Simulation summary

* tetragonal BaAg₂Sb₂ (No. 139): HSE06 hybrid DFT computed electronic band gap 0.00 eV
* rhombohedral Mo₂Ni₃Pt₃ (No. 166), (1,1) superlattice: HSE06 hybrid DFT computed electronic band gap 0.00 eV
* monoclinic LaLuO₃ (No. 13), (2,2) superlattice: r2SCAN meta-GGA computed electronic band gap 4.14 eV; vs measured: LaLuO3 (perovskite, Pnma): optical gap = 5.6 eV
* tetragonal NiPdB (No. 127), (1,1) superlattice: HSE06 hybrid DFT computed electronic band gap 0.00 eV
* orthorhombic CaIrPtSiGe (No. 25), (1,1) superlattice: DFT-LDA computed electronic band gap 0.00 eV
* monoclinic NaLiTi₂S₄ (No. 10), (1,1) superlattice: BLYP computed electronic band gap 0.00 eV
* orthorhombic AgCuZrS₃ (No. 63): HSE06 hybrid DFT computed electronic band gap 1.44 eV
* monoclinic Pb₂Mg₂Sn₂Te₃Se₃ (No. 6), (1,1) superlattice: DFT-LDA (remark: doubtful: the gap is so narrow that the bands may be crossed or inverted) computed electronic band gap 0.13 eV
* monoclinic In₂SeSH₂ (No. 6), (2,2) superlattice: HSE06+D3 computed electronic band gap 2.41 eV
* orthorhombic YSi₃ (No. 63): HSE06 hybrid DFT computed electronic band gap 0.00 eV
* orthorhombic CuInSeS (No. 25), (3,3) superlattice: DFT (PBEsol) computed electronic band gap 0.00 eV; vs measured: CuInSeS (I-42d): band gap = 1.25 eV (powder, diffuse reflectance)
* rhombohedral Sc₂SbS (No. 166): HSE12s computed electronic band gap 0.00 eV
* tetragonal PdNi₃Ge₂ (No. 99): rSCAN computed electronic band gap 0.00 eV
* LaGaTeSe (Pm), 2 + 2 superlattice: DFT (PBEsol) computed electronic band gap 1.31 eV
* TaNbCr3Co (P2/c), 2 + 2 superlattice: SOGGA computed electronic band gap 0.00 eV
* hexagonal Pt₂B (No. 194): HSE06 hybrid DFT computed electronic band gap 0.00 eV
* trigonal Y₂InGaC₂O₂ (No. 156), (2,2) superlattice: HSE06 hybrid DFT computed electronic band gap 2.15 eV
* hexagonal MgCdTe₂ (No. 187), (4,4) superlattice: DFT-LDA computed electronic band gap 0.00 eV
* orthorhombic Cu₄NiAg (No. 38): DFT (PBEsol) computed electronic band gap 0.00 eV
* beta-SiC: GLLB-SC computed electronic band gap 2.49 eV; vs measured: band gap = 2.2 eV (β (cubic, diamond-type))
* tetragonal Mg₂RuAg (No. 123): HSE06 hybrid DFT computed electronic band gap 0.00 eV
* SrCu3Si (P4/nmm): HSE06 hybrid DFT computed electronic band gap 0.00 eV
* monoclinic TiGeO₄ (No. 4), (4,4) superlattice: GLLB-SC computed electronic band gap 6.43 eV
* orthorhombic Mg₄La₆GaSn (No. 65), (1,1) superlattice: HSE06 hybrid DFT computed electronic band gap 0.00 eV